| compound | symmetry | system | method | remark | result | experiment |
|---|---|---|---|---|---|---|
| orthorhombic NiCuAl₂ | Imm2 | +1% biaxial strain in the (001) plane | r²SCAN | - | density of states within about 0.2 eV of the Fermi level 0.382 states/eV per atom; mean Fermi velocity 6.680 10⁵ m/s; energy relative to the unstrained cell 2.001 meV/atom; mean in-plane stress, positive in tension 2.598 GPa | - |
| Nb2MoNi | P4/mmm | - | PBEsol | - | density of states within about 0.2 eV of the Fermi level 0.961 states/eV per atom | - |
| cubic CuSi | F-43m | - | SCAN | - | density of states within about 0.2 eV of the Fermi level 0.590 states/eV per atom; mean Fermi velocity 9.201 10⁵ m/s | - |
| orthorhombic Ir₅Ni | Cmmm | - | HSEsol | - | density of states within about 0.2 eV of the Fermi level 0.923 states/eV per atom | - |
| orthorhombic Rh₂NiPtAl₄ | Amm2 | at 10 GPa | r2SCAN+SOC | doubtful: the average over energy may be far from the value at the Fermi level itself, and can even change the other way | density of states within about 0.2 eV of the Fermi level 0.346 states/eV per atom | - |
| Hf4CrN4 | I4/m | on the lattice of Hf4TiN4 | BEEF-vdW | - | density of states within about 0.2 eV of the Fermi level 0.297 states/eV per atom; spin polarisation near the Fermi level -41.48 %; largest spin moment on one atom 0.589 μB | - |
| ZrTaSTe3 | P3m1 | +3% biaxial strain in the (0001) plane, other dimensions held | optB88-vdW | - | density of states within about 0.2 eV of the Fermi level 0.724 states/eV per atom; energy relative to the unstrained cell 16.26 meV/atom; mean in-plane stress, positive in tension 3.098 GPa | - |
| orthorhombic V₃In | Cmcm | - | PBEsol | - | density of states within about 0.2 eV of the Fermi level 0.830 states/eV per atom; shear modulus (Hill average) 61.55 GPa; Young's modulus (Hill average) 161.7 GPa; Poisson's ratio (Hill average) 0.314; longitudinal speed of sound in a polycrystal 5.517 km/s; transverse speed of sound in a polycrystal 2.874 km/s | - |
| orthorhombic neodymium tritelluride (NdTe₃) | Cmcm | - | rev-vdW-DF2 | - | density of states within about 0.2 eV of the Fermi level 0.740 states/eV per atom; spin polarisation near the Fermi level 61.99 %; largest spin moment on one atom 2.974 μB | - |
| Co2AgCu2 | I4mm | - | SCAN+rVV10 | - | density of states within about 0.2 eV of the Fermi level 0.471 states/eV per atom; spin polarisation near the Fermi level -44.94 %; largest spin moment on one atom 1.841 μB | - |
| tetragonal W₈Pt | I4/mmm | at 8 GPa | r²SCAN | - | density of states within about 0.2 eV of the Fermi level 0.727 states/eV per atom | - |
| tetragonal AgAu₂InBi₂ | P-4m2 | - | TM | - | density of states within about 0.2 eV of the Fermi level 0.389 states/eV per atom | - |
| Hf2N | I41/amd | on the lattice of Ti2N | PBEsol | - | density of states within about 0.2 eV of the Fermi level 0.400 states/eV per atom | - |
| monoclinic Ti₂InTe₄ | P2/m | - | HSE06 | doubtful | density of states within about 0.2 eV of the Fermi level 0.491 states/eV per atom | - |
| tetragonal SrIr₄P₃ | P4/mmm | - | MS-PBEl | - | density of states within about 0.2 eV of the Fermi level 0.355 states/eV per atom | - |
| Mn3Ge | Pm-3n | - | r²SCAN | - | density of states within about 0.2 eV of the Fermi level 0.545 states/eV per atom; spin polarisation near the Fermi level -48.49 %; largest spin moment on one atom 3.733 μB | Mn3Ge (P63/mmc): ordered moment = 2.2 μB (for Mn, give or take 0.1, at 10 K, by polarised neutron diffraction, on a single crystal) |
| B11 TiAg | P4/nmm | -0.8% uniaxial strain along [110] | HSE06 | - | density of states within about 0.2 eV of the Fermi level 0.283 states/eV per atom; energy relative to the unstrained cell 0.241 meV/atom; uniaxial stress, positive in tension -0.565 GPa | - |
| L12 Au₃Cu | - | +2% biaxial strain in the (111) plane, other dimensions held | PBEsol | doubtful | density of states within about 0.2 eV of the Fermi level 0.327 states/eV per atom; mean Fermi velocity 8.555 10⁵ m/s; energy relative to the unstrained cell 12.63 meV/atom | - |
| orthorhombic Ru₃Ir₄Co | Amm2 | - | r²SCAN | doubtful: the cells may be in different spin or electronic states, so their differences needn't come from the stated change | density of states within about 0.2 eV of the Fermi level 1.027 states/eV per atom | - |
| orthorhombic Fe₄Pt₃Pd | Pmmm | - | HSE06 | - | density of states within about 0.2 eV of the Fermi level 0.244 states/eV per atom; spin polarisation near the Fermi level -30.10 %; shear modulus (Hill average) 76.84 GPa; Young's modulus (Hill average) 202.7 GPa; largest spin moment on one atom 3.619 μB; Poisson's ratio (Hill average) 0.319 | - |
| tetragonal Cd₄Sb₂S | I4/mmm | - | LDA | - | density of states within about 0.2 eV of the Fermi level 0.399 states/eV per atom | - |
| Ni2CuIn5 | Imm2 | at 8 GPa | HSE06 | - | density of states within about 0.2 eV of the Fermi level 0.299 states/eV per atom | - |
| hexagonal LuAl₂Ga₆ | P6/mmm | - | r2SCAN-L | doubtful: the k-mesh, or the interpolation on it, may be too coarse | density of states within about 0.2 eV of the Fermi level 0.378 states/eV per atom | - |
| tetragonal Fe₆PtPdNi₂ | P4mm | - | HISS | doubtful: the run may have ended in a false, metastable or unconverged electronic or spin state | density of states within about 0.2 eV of the Fermi level 0.259 states/eV per atom; spin polarisation near the Fermi level -22.03 % | - |
| rhombohedral Cd₄SnTe₅ | R-3m | - | TPSS | - | density of states within about 0.2 eV of the Fermi level 0.171 states/eV per atom | - |
| trigonal ordered Hf₀.₅Zr₀.₅NbN₂ | P3m1 | on the lattice of HfZrRu2N4 | r2SCAN+D3(BJ) | - | density of states within about 0.2 eV of the Fermi level 0.361 states/eV per atom | - |
| monoclinic VZnCd₂Ga₃ | C2/m | - | r²SCAN | - | density of states within about 0.2 eV of the Fermi level 0.305 states/eV per atom | - |
| monoclinic Mg₃Y₄Co₂ | P2/m | -0.75% uniaxial strain along [100] | r²SCAN | - | density of states within about 0.2 eV of the Fermi level 0.793 states/eV per atom; energy relative to the unstrained cell 0.152 meV/atom; uniaxial stress, positive in tension -0.247 GPa | - |
| orthorhombic Mg₂Cd₃AgCu₂ | C222 | - | AM05 | - | density of states within about 0.2 eV of the Fermi level 0.231 states/eV per atom | - |
| Hf2Si | I4/mcm | - | HSE06 | - | density of states within about 0.2 eV of the Fermi level 0.188 states/eV per atom | - |
| UCoGe | P63/mmc | - | HSE06 | - | density of states within about 0.2 eV of the Fermi level 0.304 states/eV per atom; spin polarisation near the Fermi level 47.29 %; largest spin moment on one atom 1.400 μB | - |
| hexagonal Dy₃Li₃Si₂Ge | P-62m | on the lattice of Dy3Ag3Si2Ge | PBEsol | - | density of states within about 0.2 eV of the Fermi level 2.651 states/eV per atom; spin polarisation near the Fermi level -89.27 %; largest spin moment on one atom 4.769 μB | - |